First-principles data

1. tetragonal Cs2PbSnCl6 (P4/m): PET-OMat-S+D3(BJ) (machine-learned potential) volume per atom 34.6 Å3/atom
2. Sn2Si3C5 (R3m): rev-vdW-DF2 volume per atom 13.3 Å3/atom
3. orthorhombic PtNiSi2 (Pmn21), at 9 gigapascals: PET-OMat-S (machine-learned potential) volume per atom 13.2 Å3/atom
4. tetragonal Zr9Co2As4 (P4/mbm): GGA-PBE volume per atom 18.9 Å3/atom
5. rhombohedral Sn5Bi3 (R3m): GGA-PBE volume per atom 31.4 Å3/atom
6. AlSc4N5 (R-3m), +2% biaxial strain in the (0001) plane: GGA-PBE volume per atom 11.2 Å3/atom
7. Al12P6As3BiSb2 (P1): PET-OMat-S+D3(BJ) (machine-learned potential) volume per atom 23.0 Å3/atom
8. Cd3SeTe2 (Imm2), +0.75% biaxial strain in the (010) plane: PET-MAD-S 1.6 (machine-learned potential) volume per atom 33.3 Å3/atom
9. rhombohedral ordered Mg0.5Cd0.5S0.5Se0.5 (R3m): GGA-PBE volume per atom 20.9 Å3/atom
10. GeSi3 (C2/m): GGA-PBE volume per atom 21.3 Å3/atom
11. tetragonal LiBiPb2O6 (P4/mmm): SevenNet-0 (machine-learned potential) volume per atom 15.4 Å3/atom
12. hexagonal MoSSe (P63mc), +1.6% (0001) biaxial strain: GFN1-xTB (tight binding) (remark: doubtful: it relaxed to a cell whose proportions differ from the given one's by over 8%) volume per atom 19.4 Å3/atom
13. cubic Laves phase Au2Na: PET-OMAD-S (machine-learned potential) volume per atom 19.7 Å3/atom; vs measured: volume 20.16 Å³/atom (diffraction)
14. hexagonal In2NP (P-6m2): optB88-vdW volume per atom 25.5 Å3/atom
15. Ga2AlSbAs2 (P3m1), -2% uniaxial strain along [11-20]: PET-OMat-S+D3(BJ) (machine-learned potential) volume per atom 24.7 Å3/atom
16. orthorhombic BiSeI (Pnma), uniaxial strain ∥ [010]: +0.8%: PET-OMAD-S+D3(BJ) (machine-learned potential) volume per atom 29.2 Å3/atom; vs measured: unstrained BiSeI (Pnma): volume 32.34 Å³/atom (293 K, diffraction)